According to r²SCAN, the point defect Sb_{Si} (next to 3 Si, 5 Ta and 2 V) in monoclinic V₂Ta₄Si₅ in #15 (1 in 20) has a density of states within about 0.4 eV of the Fermi level of 0.530 states/eV per atom. According to GGA-PBEsol, the point defect Cl_{O} (site 3 of 3) in monoclinic Pb₂RuLiO₆ in #14 (1 in 24) (remark: doubtful) has a substitution energy of 1.06 eV. At the r²SCAN level, Ga substituting for Sn (next to 8 In and 4 Sn) in In4Sn5 in I4/mmm (1 in 15) shows a lattice constant a of 10.08 Å, a lattice constant c of 4.720 Å, a mean distance from the doped site to its 12 nearest neighbours of 3.301 Å and a change in volume per atom of -1.193 %. At the vdW-DF-cx level, orthorhombic Al₂Ga₂ZnMgO₈ in #44 shows a calculated band gap of 3.40 eV. According to MACE-MPA-0+D3(BJ) (machine-learned potential), Zn substituting for Ga in AgGaSe2 in P-4m2 (1 in 8) has a substitution energy of 0.25 eV. According to r²SCAN, the point defect Se_{Te} (next to 3 Ag and 3 Sb) in rhombohedral Ag₄GeSb₃Te₈ in #166 (12.5% Se) has a lattice constant a of 8.516 Å, a lattice constant c of 20.66 Å, a mean distance from the doped site to its 6 nearest neighbours of 2.926 Å and a change in volume per atom of -1.942 %. At the PET-MAD-S 1.6 (machine-learned potential) level, cubic PoO₂ in #225 shows a volume of 13.6 Å³ per atom. Measurements on PoO2 (Fm-3m) find a volume of 15.33 Å³/atom (diffraction). At the PET-MAD-S 1.6 (machine-learned potential) level, orthorhombic MoZrHfSi₂ in #65 shows a volume of 16.8 Å³ per atom. At the r²SCAN level, monoclinic Zn₃Au₂Y₂ in #12 shows a mean distance from Zn to its 5 nearest neighbours of 2.678 Å. According to LDA, the point defect Ba_{Rb} (4-fold site) in orthorhombic PdRb₂O₂ in #36 (1 in 12) has a net spin moment of the cell of 0.999 μB and a largest spin moment on one atom of 0.259 μB. At the GGA-PBEsol level, a two-dimensional (2D) nanosheet of Sn₂TaSe₆ shows a density of states within about 0.4 eV of the Fermi level of 0.267 states/eV per atom. At the LDA level, the point defect B_{C} in GaCr₂C MAX phase (25% B) shows a density of states within about 0.4 eV of the Fermi level of 0.888 states/eV per atom, a net spin moment of the cell of 0.000 μB, a largest spin moment on one atom of 0.000 μB and a spin polarisation near the Fermi level of 1.31 %. According to GGA-PBEsol, Ti2PdN in R-3m has a formation energy of -1.27 eV per atom. According to r2SCAN+SOC, the (10-10) surface of FrRb2Br3 in P-3m1 (17.1 Å film) (remark: doubtful: it includes the strain energy of another functional's geometry) has a surface energy of 0.30 J/m². At the GGA-PBEsol level, the point defect Pd_{Cu} (site 2 of 3) in eta2-CuAl (1 in 15) shows a substitution energy of -1.28 eV. According to HISS, hexagonal Ni₅Pd in #187 (remark: doubtful: the run may have ended in a false, metastable or unconverged electronic or spin state) has a magnetic moment of 0.85 μB per atom.